Simulation summary

| crystal | symmetry | case | experiment | theory | theoretical band-gap energy [eV] |
|---|---|---|---|---|---|
| Cs2Rb2Se3S3 | Cm, #8 | - | - | PBE0@PBE | 2.64 |
| CdCl2 | Pnnm, #58 | (001) facet, 7.8 Å film | bulk CdCl2 (phase not stated): band gap = 6.7 eV (35 K, approximate, onset of interband transition above exciton peak, reflectance) | r²SCAN | 3.48 |
| C | Ia-3 | (001) surface, 6.7 Å film, hydrogen-capped | bulk C (phase not stated): band gap = 5.2 eV | HSE06@PBE | 3.38 |
| NiCu2 | Immm | (100) surface, 3.7 Å film | - | GGA-PBE | 0.00 |
| FeCo | Cmmm, #65 | (010) facet, 10.0 Å film | bulk FeCo (phase not stated): band gap = 0 eV (metallic, no gap) | LDA | 0.00 |
| CrB-type PbBa | - | (001) facet, 7.2 Å film | - | GGA-PBEsol | 0.00 |
| MoP | P-6m2 | (11-20) surface, 6.4 Å film | bulk MoP (P-6m2): band gap = 0 eV (a metal, no gap) | LDA | 0.00 |
| rock-salt ScN | Fm-3m | - | band gap = 0.9 eV | PBE0 | 1.60 |
| SnSi | F-43m, #216 | - | - | RPBE | 0.30 |
| YPaO4 | I41/amd | (110) surface, 5.7 Å film | - | r²SCAN | 3.31 |
| ZnHgSSe | P3m1, #156 | (11-20) facet, 6.0 Å film | - | PW91 | 1.62 |
| CoMnLaGe | R3m, #160 | - | - | LDA | 0.00 |
| GeSnO4 | C2, #5 | - | - | GGA-PBEsol | 2.67 |
| Al3PAs2 | P3m1, #156 | (11-20) facet, 6.0 Å film | - | HSEsol | 1.00 |
| Al4Cu3 | C2/m, #12 | (100) facet, 4.3 Å film | - | r²SCAN | 0.00 |
| ZnCd | - | (11-20) thin film, about 9 Å thick, with Mg for the outermost Cd | - | GGA-PBE | 0.00 |
| Nb2CN | P4/mmm, #123 | - | - | revPBE | 0.00 |
| TiNb2CN2 | Imm2 | (010) surface, 6.5 Å film | - | GGA-PBE | 0.00 |
| Na3PS4 | - | (001) thin film, about 14 Å thick (on the ordered crystal's own axes) | - | GGA-PBEsol | 2.39 |
| Cd | I4/mmm, #139 | (001) facet, 13.1 Å film | bulk Cd (phase not stated): band gap = 0 eV (metallic, no gap) | r²SCAN | 0.00 |
| NbTa2Si6 | C222, #21 | (001) facet, 13.1 Å film | - | GGA-PBEsol | 0.00 |
| zinc-blende InP | F-43m, #216 | (110) facet, 16.6 Å film | bulk InP (F-43m): band gap = 1.35 eV (300 K) | vdW-DF2 | 1.04 |
| delafossite YCuO2 | R-3m, #166 | - | YCuO2 (phase not stated): optical gap = 3.5 eV | GGA-PBEsol | 2.62 |
| InSn | I-4m2 | - | InSn (phase not stated): band gap = 0 eV (a metal, no gap) | LDA | 0.00 |
| Al2InSc2N5 | C2/m, #12 | - | - | GGA-PBE | 0.91 |
| FeMgF4 | Cmmm, #65 | (010) facet, 13.7 Å film | - | GGA-PBEsol | 0.00 |
| SnPbSeTe | R3m, #160 | (11-20) facet, 8.8 Å film | - | TPSS | 0.94 |
| AlSc3N4 | R-3m, #166 | - | - | r²SCAN | 0.62 |
| LiOH | P4/nmm | sheet, 2 layers | - | r2SCAN+D3(BJ) | 4.67 |
| InGaAl2O6 | R3 | - | - | LDA | 3.35 |
| Cd2HgS2Se | Cm | (010) surface, 8.3 Å film | - | LDA | 1.14 |
| WMoS4 | Pm | sheet, 1 layer | WMoS4 (alloy, P63/mmc): band gap = 2.2 eV (1 layer, 300 K, scanning tunnelling spectroscopy) | revTPSS | 1.81 |